DFT results

According to DFT (LDA), GeSiO4 [C2221] has an E_form of -2.4 eV per atom. According to DFT-PBE, C2SiTi [P3m1] has an atomic volume of 12 Å^3/atom. According to HSE06@PBE, cubic BP has a calculated bandgap of 2.0 eV. Experimentally, it has a band gap of 2.2 eV (powder, optical spectroscopy). At the DFT (LDA) level, WMoBi2Br2 [P-6m2] shows a magnetization M of 0.0 μ_B/atom.